HfNi4As2 (P42/mnm), compare: elements | RPBE | V_RPBE: 13.73 Å³ per atom | RPBE formation energy: -0.439 eV/atom | largest atomic magnetic moment calculated with the RPBE functional: 0.00 μ_B
Ta2NiRh5 (Pbam), compare: elements | RPBE | V_RPBE: 14.65 Å³ per atom | RPBE formation energy: -0.561 eV/atom
chalcopyrite copper gallium ditelluride, compare: mixture | RPBE | V_RPBE: 29.36 Å³ per atom | RPBE formation energy: -0.294 eV/atom; vs experiment: formation enthalpy -168.2 kJ/mol
Ta5Al3C (P63/mcm), compare: mixture | RPBE | V_RPBE: 15.88 Å³ per atom | RPBE formation energy: -0.340 eV/atom
orthorhombic MnAl6, compare: mixture | RPBE | V_RPBE: 15.65 Å³ per atom | RPBE formation energy: -0.160 eV/atom | largest atomic magnetic moment calculated with the RPBE functional: 0.00 μ_B; vs experiment: formation enthalpy -86.65 kJ/mol
Sn5Se4 (P21/c), compare: mixture | RPBE | V_RPBE: 33.23 Å³ per atom | RPBE formation energy: -0.266 eV/atom
L21 Pd2ZrAl, compare: structure | RPBE | V_RPBE: 17.21 Å³ per atom | RPBE formation energy: -0.791 eV/atom
ScAu2In (Fm-3m), compare: mixture | RPBE | V_RPBE: 20.24 Å³ per atom | RPBE formation energy: -0.608 eV/atom; vs experiment: volume 18.73 Å³/atom (diffraction)
Zr3GeN (Cmcm), compare: mixture | RPBE | V_RPBE: 17.29 Å³ per atom | RPBE formation energy: -1.095 eV/atom
monoclinic Nb6C5 (C2/m), compare: mixture | RPBE | V_RPBE: 12.43 Å³ per atom | RPBE formation energy: -0.586 eV/atom; vs experiment: volume 12.00 Å³/atom (diffraction)